{"formula": "rutile-type ZrO2", "sg": "P42/mnm", "xc": "DFT (r2SCAN)", "cell volume per atom [Å^3/atom]": 12.9, "expt.": "ZrO2 (P21/c): volume = 11.70 Å³/atom (diffraction)"}
{"formula": "yttrium scandium phosphide YScP2", "sg": "#123", "xc": "PW91", "cell volume per atom [Å^3/atom]": 20.8}
{"formula": "tin silicide SnSi11", "sg": "#21", "xc": "SevenNet-0 (machine-learned potential)", "cell volume per atom [Å^3/atom]": 16.4}
{"formula": "magnesium zinc aluminum oxide MgZnAl4O8", "sg": "#216", "case": "+1.5% isotropic strain within the (111) plane", "xc": "rigid-ion Morse (force field)", "cell volume per atom [Å^3/atom]": 9.5}
{"formula": "indium selenide InSe", "sg": "#140", "xc": "PET-MAD-S 1.6 (machine-learned potential)", "cell volume per atom [Å^3/atom]": 28.2}
{"formula": "IrNiGeSi", "sg": "#6", "case": "-2.25% isotropic strain within the (001) plane", "xc": "rev-vdW-DF2", "cell volume per atom [Å^3/atom]": 13.8}
{"formula": "Ca2SbCl", "sg": "#156", "xc": "PET-OMat-S (machine-learned potential)", "cell volume per atom [Å^3/atom]": 34.8}
{"formula": "intermetallic YFe5", "sg": "#191", "case": "-2% isotropic strain within the (0001) plane", "xc": "SevenNet-0 (machine-learned potential)", "cell volume per atom [Å^3/atom]": 14.0, "expt.": "unstrained YFe5 (P6/mmm): volume = 13.90 Å³/atom (diffraction)"}
{"formula": "barium strontium ruthenium oxide BaSrRu2O6", "sg": "#44", "case": "-0.8% isotropic strain within the (001) plane", "xc": "MACE-MPA-0 (machine-learned potential)", "cell volume per atom [Å^3/atom]": 12.9}
{"formula": "Hf2Si2PI", "sg": "#99", "xc": "DFT-PBEsol", "cell volume per atom [Å^3/atom]": 18.9}
{"formula": "In7AlP7As", "sg": "#6", "case": "+1.5% isotropic strain within the (001) plane", "xc": "DFT-PBEsol", "cell volume per atom [Å^3/atom]": 25.6}
{"formula": "strontium calcium tin oxide SrCaSn2O6", "sg": "#44", "xc": "SevenNet-l3i5 (machine-learned potential)", "cell volume per atom [Å^3/atom]": 13.4}
{"formula": "intermetallic NbRu", "sg": "#166", "xc": "SevenNet-0 (machine-learned potential)", "cell volume per atom [Å^3/atom]": 16.3, "expt.": "NbRu (P4/mmm): volume = 15.21 Å³/atom (diffraction)"}
{"formula": "Ga2AlN3", "sg": "P3m1", "xc": "DFT-PBEsol", "cell volume per atom [Å^3/atom]": 11.1}
{"formula": "LaBiAl2O6", "sg": "I-42m", "xc": "CHGNet 0.3.0 (machine-learned potential)", "cell volume per atom [Å^3/atom]": 11.1}
{"formula": "GeSi3", "sg": "#5", "xc": "PET-MAD-S 1.6 (machine-learned potential)", "cell volume per atom [Å^3/atom]": 18.9}
{"formula": "magnesium mercury selenide MgHgSe2", "sg": "#115", "xc": "DFT-PBEsol", "cell volume per atom [Å^3/atom]": 27.4}
{"formula": "palladium lead selenide Pd3Pb2Se2", "sg": "#166", "xc": "MACE-MPA-0 (machine-learned potential)", "cell volume per atom [Å^3/atom]": 22.2}
{"formula": "barium scandium tantalum oxide Ba2ScTaO6", "sg": "#25", "case": "ε_[100] = +1.5%, uniaxial", "xc": "DFT-PBE", "cell volume per atom [Å^3/atom]": 14.5}
{"formula": "In3PAs2", "sg": "#20", "xc": "PET-MAD-S 1.6 (machine-learned potential)", "cell volume per atom [Å^3/atom]": 27.5}
{"formula": "intermetallic RuNiCuAl3", "sg": "#63", "xc": "DFT (r2SCAN)", "cell volume per atom [Å^3/atom]": 12.9}
{"formula": "tantalum silicide TaSi", "sg": "#225", "xc": "CHGNet 0.3.0 (machine-learned potential)", "cell volume per atom [Å^3/atom]": 16.3}
{"formula": "titanium gallium chloride TiGaCl6", "sg": "#146", "xc": "DFT (LDA)", "cell volume per atom [Å^3/atom]": 21.9}
{"formula": "intermetallic AgCu2Sn", "sg": "#160", "case": "at 2 GPa", "xc": "PET-MAD-S 1.6 (machine-learned potential)", "cell volume per atom [Å^3/atom]": 15.5}
{"formula": "SiC", "sg": "#156", "xc": "WC", "cell volume per atom [Å^3/atom]": 10.5, "expt.": "SiC (24-layer polytype, R3m): volume = 10.37 Å³/atom (diffraction)"}
{"formula": "La2CH2", "sg": "#119", "case": "at 8 GPa", "xc": "DFT-PBEsol", "cell volume per atom [Å^3/atom]": 19.7}
{"formula": "lithium palladium hydride Li2PdH4", "sg": "#139", "case": "+3% isotropic strain within the (001) plane", "xc": "DFT-PBEsol", "cell volume per atom [Å^3/atom]": 9.7}
{"formula": "sodium lithium carbide NaLiC2", "sg": "#44", "case": "+3% isotropic strain within the (010) plane", "xc": "PW91", "cell volume per atom [Å^3/atom]": 16.2}
{"formula": "AlB3N4", "sg": "#44", "case": "at 1.5 GPa", "xc": "PBE+D3(BJ)", "cell volume per atom [Å^3/atom]": 9.5}
{"formula": "MoSeTe", "sg": "#187", "case": "-1% isotropic strain within the (0001) plane", "xc": "PET-OMat-S+D3(BJ) (machine-learned potential)", "cell volume per atom [Å^3/atom]": 21.5}
{"formula": "In2GaAs3", "sg": "Imm2", "xc": "DFT (r2SCAN)", "cell volume per atom [Å^3/atom]": 26.5}
{"formula": "tantalum niobium nitride TaNb4N5", "sg": "#166", "case": "at 16 GPa", "xc": "DFT-PBEsol", "cell volume per atom [Å^3/atom]": 10.1}